First-principles data

[r2SCAN+rVV10+SOC] C₈H₈Cl₄ [P2₁/c, monoclinic]: mean atomic volume = 11.8 Å³/atom
[r²SCAN] Pd₁₂CuSn₃ [P4/mmm, tetragonal] (remark: doubtful: it includes the strain energy of another functional's geometry): ΔEf = -0.36 eV atom⁻¹
[SOGGA] Re3Fe2Co3 [Pm]: density of states within about 0.4 eV of the Fermi energy = 1.032 states/eV per atom, largest local spin magnetic moment μ_spin = 2.407 μ_B
[MACE-MPA-0 (machine-learned potential)] SrZrFe₄Ge₄ [C2/m, monoclinic] (remark: doubtful: it relaxed to a cell whose proportions differ from the given one's by over 8%): bulk modulus B = 84 GPa
[r2SCAN+rVV10] Ta₂Sn₃S₆Se₄ [P3m1, trigonal], pressurized to 1.5 GPa: unit-cell edge length a = 3.588 angstrom, unit cell dimension c = 29.45 angstrom, density = 6.200 g/cc, nearest-neighbor distance averaged over all atoms = 2.559 angstrom, shortest Sn–neighbor distance in the first coordination shell = 2.548 angstrom, longest Sn–neighbour distance in the first coordination sphere = 2.646 angstrom
[r²SCAN] Mn₂CoSn [F4̄3m, cubic], pressurized to 10 GPa: density of states within about 0.2 eV of the Fermi energy = 0.603 states/eV per atom, average Fermi velocity = 3.608 10⁵ m/s, spin polarization near the Fermi level = -46.39 %, largest local spin magnetic moment μ_spin = 3.729 μ_B
[HISS] Co₄NiCu₅ [P3m1, trigonal]: density of states within about 0.2 eV of the Fermi energy = 0.261 states/eV per atom, spin polarization near the Fermi level = -14.87 %, largest local spin magnetic moment μ_spin = 2.121 μ_B
[HSE] NiCdF₆ [R3̄, rhombohedral], under uniaxial strain of -2% in the [0001] direction: average electron effective mass = 2.89 m₀
[GGA-PBEsol] ordered Ni₃Si₀.₅Ge₀.₅ [R3̄m, rhombohedral], under uniaxial strain of +1% in the [0001] direction: mean atomic volume = 10.7 Å³/atom
[MACE-MPA-0 (machine-learned potential)] Ba₈LaYC₁₀ [P4, tetragonal] (remark: doubtful: it relaxed to a cell whose proportions differ from the given one's by over 8%; without LO-TO splitting): highest phonon wavenumber at q = 0 (without LO–TO splitting) = 284 1/cm
[r²SCAN] Cs₂UO₄ [I4/mmm, tetragonal], biaxial ε∥ = +1.5%, (001) plane: low-frequency dielectric constant = 13.6
[r²SCAN] AuIn [Pnma, orthorhombic], under uniaxial strain of +3.6% in the [100] direction: unit-cell edge length a = 7.103 angstrom, lattice constant b = 3.831 angstrom, unit cell dimension c = 6.273 angstrom, density = 12.13 g/cc, nearest-neighbor distance averaged over all atoms = 2.816 angstrom, shortest Au–neighbor distance in the first coordination shell = 2.816 angstrom
[HISS] hexagonal C40 TiSi₂, biaxial ε∥ = +2%, (101̄0) plane: mean atomic volume = 14.2 Å³/atom; vs experiment: unstrained TiSi2 (Fddd): volume 14.14 Å³/atom (diffraction)
[PBEsol+DMFT] MgNi₂O₃ [Immm, orthorhombic] (remark: not the ground state): largest local d moment surviving at long times in the paramagnet = 1.885 μ_B, maximum equal-time d-shell moment = 1.914 μ_B
[HSE12] A15 Nb₃Si [Pm3̄n, cubic]: theoretical band gap = 0.00 eV; vs experiment: band gap 0 eV (a metal, no gap)
[PBEsol+DMFT] YFeIn₅ [P4/mmm, tetragonal] (remark: not the ground state): largest local d moment surviving at long times in the paramagnet = 1.373 μ_B, maximum equal-time d-shell moment = 2.119 μ_B, effective mass enhancement = 2.318
[revTPSS] Ag₂PbMo₂O₈ [R3̄m, rhombohedral]: average electron effective mass = 1.38 m₀
[vdW-DF2] Sc₄Co₂PdZn [R3̄m, rhombohedral], NSP calculation: theoretical band gap = 0.00 eV
[r²SCAN] NbCrN [P4/nmm]: C33 = 502.6 GPa, C44 = 130.5 GPa, Poisson's ratio from the Hill-averaged bulk and shear moduli = 0.253, polycrystalline longitudinal sound velocity = 8.218 km/s, shear sound speed (polycrystalline) = 4.726 km/s, Debye temperature from elastic wave velocities = 700.5 K
[GGA-PBEsol] CaZn5Se6 [C2/m]: ΔEf = -0.66 eV atom⁻¹
[PBE0] CaNi₃SiGe₃O₁₂ [R3̄, rhombohedral]: theoretical band gap = 4.81 eV
[GGA-PBEsol] YCr2Ga2 [I4/mmm]: density of states within about 0.2 eV of the Fermi energy = 0.619 states/eV per atom, largest local spin magnetic moment μ_spin = 2.243 μ_B
[DFT-LDA] HfFeCoIn [F-43m], on the lattice of TiFeCoIn: theoretical band gap = 0.00 eV
[HSE] CoO [F4̄3m, cubic], moments at tetrahedral angles: magnetic moment = 0.00 μB/atom